Calculated properties

WC gives trigonal InGaAlAs3 (P3m1, trigonal) (remark: doubtful: the gap is so narrow that the bands may be crossed or inverted) a calculated electronic band gap of 0.06 eV. PBE+D3(BJ) predicts that Zn2In2S5 (P-3m1) (on the lattice of Zn2Ga2S5) has a mean nearest-neighbour distance of 2.470 Å and a ⟨d⟩ from the In site to its 3 NNs of 2.459 Å. GW (G0W0 from PBE) gives monoclinic Li2ScYS4 (C2/m, monoclinic) a calculated minimum direct energy gap of 3.425 eV. MACE-MPA-0+D3(BJ) (machine-learned potential) gives 2H-copper(I) gallium oxide (P63/mmc, hexagonal) (-0.8% biaxial strain in the (0001) plane) (remark: without LO-TO splitting) a top zone-centre optical mode of 689 cm^-1. As measured, unstrained CuGaO2 (rhombohedral delafossite, R-3m) has a highest zone-centre phonon of 729 cm⁻¹ (Raman spectroscopy). PBEsol gives monoclinic HgCd2O3 (Cm, monoclinic) a heat of formation of -0.76 eV atom⁻¹. PBE+U gives Ag2Fe2Si2O7 (Ama2) a unit cell dimension a of 13.88 Å, a b of 9.927 Å and a c-axis lattice parameter of 5.167 Å. LAK predicts that tetragonal indium(II) selenide (I4/mcm, tetragonal) has a calculated electronic band gap of 0.75 eV. Measurements on InSe (γ, R3m) find a band gap of 1.25 eV (single crystal, 298 K, PL peak energy, exfoliated multilayer flake about 20 nm thick, photoluminescence). PBE gives spinel CuCr2Se4 a unit cell dimension a of 10.40 Å, a volumetric mass density of 5.713 g/cc and a mean nearest-neighbour distance of 2.428 Å. Experiment gives it a = 10.365 Å (spinel) and a density of 5.818 g/cm³ (spinel, ceramic, X-ray density). PBEsol gives orthorhombic TaMoCo2 (Cmmm, orthorhombic) (+1.2% shear strain between [001] and [100]) (remark: doubtful: the k-mesh, or the interpolation on it, may be too coarse) a D(E) averaged from about 0.2 eV below to about 0.2 eV above E_F of 0.933 states/eV per atom and a mean Fermi velocity ⟨v_F⟩ of 3.947 10⁵ m/s. r2SCAN gives orthorhombic Na2ZnBr4 (Pnma, orthorhombic) (-2.25% biaxial strain in the (001) plane) a strain energy per atom of 2.821 meV/atom and a half-trace of the in-plane stress tensor (compression negative) of -0.624 GPa. PET-OMat-S (machine-learned potential) predicts that rhombohedral CuPbSTe (R3m, rhombohedral) (remark: doubtful: it includes the strain energy of another functional's geometry) has a heat of formation of -0.07 eV atom⁻¹. PBEsol+D3(BJ) predicts that cubic Ga4C (Pm-3m, cubic) has a D(E) averaged from about 0.2 eV below to about 0.2 eV above E_F of 0.435 states/eV per atom and an energy relative to the P-43m phase of 135.7 meV/atom. PBE predicts that trigonal WRuN2 (P3m1, trigonal) has a volumetric mass density of 12.70 g/cc, a mean nearest-neighbour distance of 2.075 Å, a unit cell dimension a of 5.775 Å, a c-axis lattice parameter of 5.669 Å and a ⟨d⟩ from the Ru site to its 6 NNs of 2.209 Å. LDA (VWN) gives hexagonal ZrVN2 (P-6m2, hexagonal) a D(E) averaged from about 0.2 eV below to about 0.2 eV above E_F of 0.485 states/eV per atom. PBE predicts that hexagonal LaH2Cl (P6/mmm, hexagonal) has a heat of formation of -1.10 eV atom⁻¹. PBE predicts that cubic Li8Te3O (Pm-3m, cubic) has a CBM effective mass of 0.39 mₑ. PBEsol predicts that rhombohedral ordered ZnS0.5Se0.5 (R3m, rhombohedral) (+1.6% uniaxial strain along [0001]) has a lowest ω_opt(Γ) (< 0 if imaginary) of 61.39 cm^-1. PBE predicts that monoclinic Ni2AuAg (C2/m, monoclinic) (spins alternating (100) planes) has a cell volume per atom of 14.5 A^3/atom. MACE-MPA-0 (machine-learned potential) predicts that Ba2ZnBi2 (Ibam) (+1.5% biaxial strain in the (010) plane) has a cell volume per atom of 39.5 A^3/atom. Experiment gives unstrained Ba2ZnBi2 (Ibam) a volume of 36.96 Å³/atom (200 K, diffraction). PBEsol predicts that tetragonal sodium metaantimonite (P4mm, tetragonal) (+1% biaxial strain in the (110) plane) has a mean nearest-neighbour distance of 2.144 Å, a minimum first-shell coordination distance d_min of Sb of 2.096 Å, a first-shell Sb bond distance (max.) of 2.096 Å and a strain component in the direction normal to (110) of -0.211 %. PBEsol predicts that tetragonal ordered Al0.5Ga0.5P (P-4m2, tetragonal) has a lowest ω_opt(Γ) (< 0 if imaginary) of 116.2 cm^-1. PBEsol gives zinc-blende InP (F-43m) (-1% uniaxial strain along [110]) a lowest ω_opt(Γ) (< 0 if imaginary) of 295.8 cm^-1. PET-MAD-S 1.6 (machine-learned potential) predicts that rhombohedral IrNi3Si8 (R-3m, rhombohedral) (-2.4% biaxial strain in the (0001) plane) has a strain energy per atom of 14.51 meV/atom and a half-trace of the in-plane stress tensor (compression negative) of -7.326 GPa. rSCAN predicts that tetragonal KNaPbN2 (P-4m2, tetragonal) has a calculated electronic band gap of 0.00 eV. LDA predicts that CeFeIrP2 (I-4m2) (on the lattice of CeFeCoP2) (remark: doubtful) has a D(E) averaged from about 0.2 eV below to about 0.2 eV above E_F of 0.936 states/eV per atom. PBE gives Sr2Pd4As2SbP (P4mm) (+2.4% biaxial strain in the (100) plane) a D(E) averaged from about 0.2 eV below to about 0.2 eV above E_F of 0.464 states/eV per atom, a strain energy per atom of 10.35 meV/atom and a half-trace of the in-plane stress tensor (compression negative) of 3.264 GPa. PBEsol gives tetragonal SrAl2TiO6 (P4/mmm, tetragonal) a CBM effective mass of 0.87 mₑ. SevenNet-0 (machine-learned potential) predicts that rhombohedral ordered PbHf0.5Ti0.5O3 (R3m, rhombohedral) has a lowest ω_opt(Γ) (< 0 if imaginary) of -62.20 cm^-1. PBE0@PBE predicts that tetragonal ordered Sn0.5Ge0.5O (P4/nmm, tetragonal) (+3% uniaxial strain along [110]) has a calculated minimum direct energy gap of 3.239 eV. PBEsol gives calcite-type magnesium carbonate (at 5 GPa) (remark: without LO-TO splitting) a top zone-centre optical mode of 1471 cm^-1. In experiments on MgCO3 (R-3c) at ambient pressure, the highest zone-centre phonon is 1446 cm⁻¹ (single crystal, Raman). LDA gives rock-salt NaCl (Fm-3m, cubic) (+2% uniaxial strain along [001], other dimensions held) a strain energy per atom of 1.731 meV/atom and a uniaxial stress (tension positive) of 1.281 GPa. PBE gives tetragonal MnFePd3Ni3 (P4mm, tetragonal) (-1.5% biaxial strain in the (001) plane) a net magnetic moment μ of 1.18 μ_B/atom.